First-principles data

With r2SCAN+SOC, we obtain for Ta4Ga2C in #55 a volume of 16 Å3/atom.

Calculations on Ti3Pd5 in P4/mmm with r²SCAN yield a volume of 15 Å3/atom.

With MACE-MPA-0 (machine-learned potential), we obtain for CaTaNO2 in I4/mcm a volume of 13 Å3/atom.

Calculations on Fe4Pd3Pt2 in #44 with MACE-MPA-0 (machine-learned potential) yield a volume of 14 Å3/atom.

With GGA-PBEsol, we obtain for MgLaCu2Al in #119 a volume of 19 Å3/atom.

Calculations on alumina (Al2O3) in #194 with MACE-MPA-0 (machine-learned potential) yield a volume of 9 Å3/atom. In experiments on Al2O3 (R-3c), the volume is 8.48 Å³/atom (diffraction).

With HSE, we obtain for Ga2GeSe in I-42d a volume of 24 Å3/atom.

With AM05, we obtain for ScIn2CrO6 in #146 a volume of 12 Å3/atom.

With GGA-PBEsol, we obtain for Fe5CoAu2N2 in #139 a volume of 11 Å3/atom.

With SevenNet-l3i5 (machine-learned potential), we obtain for Ta2VIr3Rh3Co3 in P-1 a volume of 14 Å3/atom.

With r²SCAN, we obtain for ZrAl2Si in #139 a volume of 17 Å3/atom.

Calculations on Be2Sn2PAs3 in #5 with MACE-MPA-0 (machine-learned potential) yield a volume of 22 Å3/atom.

Calculations on InAl5PAs5 in #8 with WC yield a volume of 24 Å3/atom.

Calculations on Pb6S2TeSe3 in #5 with r²SCAN yield a volume of 29 Å3/atom.

With r2SCAN+rVV10, we obtain for rock-salt mercury sulfide in #225 a volume of 21 Å3/atom. Experimentally, HgS (F-43m) has a volume of 25.05 Å³/atom (diffraction).

With optPBE-vdW, we obtain for CdIn4Sb4Se in #8 a volume of 36 Å3/atom.

Calculations on MgZrPdAg in #216 with EAM (force field) yield a volume of 19 Å3/atom.

Calculations on TaVGe in #74 with HSE yield a volume of 15 Å3/atom.

With GAM, we obtain for AgAlSeS in #24 a volume of 24 Å3/atom.

Calculations on cubic Laves phase LaIr2 with GGA-PBEsol yield a volume of 19 Å3/atom. As measured, it has a volume of 18.92 Å³/atom (diffraction).

With r²SCAN, we obtain for SrPb2Te3 in #71 a volume of 36 Å3/atom.

Calculations on CaAuIn in #62 with PET-OMAD-S (machine-learned potential) yield a volume of 23 Å3/atom. Experiment gives it a volume of 23.72 Å³/atom (diffraction).

Calculations on Hf3Ni2Si3Ge in #8 with r²SCAN yield a volume of 15 Å3/atom.

With GGA-PBEsol, we obtain for BaN3Cl in P21/m a volume of 19 Å3/atom.

With r²SCAN, we obtain for CrCo3 in #221 (remark: doubtful) a volume of 11 Å3/atom.

Calculations on TaMn5Al4 in #123 with MACE-MPA-0 (machine-learned potential) yield a volume of 13 Å3/atom.

With PET-OMat-S (machine-learned potential), we obtain for PbCdSe2 in #186 a volume of 32 Å3/atom.

Calculations on Sr4CrMoO8 in #65 with r²SCAN yield a volume of 14 Å3/atom.

With r²SCAN, we obtain for Sr5SnSe6 in #12 a volume of 30 Å3/atom.

With GGA-PBEsol, we obtain for chalcopyrite BeSiAs2 a volume of 19 Å3/atom.

Calculations on Cs2Li2TiSe4 in #21 with GGA-PBEsol yield a volume of 29 Å3/atom.

Calculations on Sc2TaNbO8 in #3 with MACE-MPA-0 (machine-learned potential) yield a volume of 12 Å3/atom.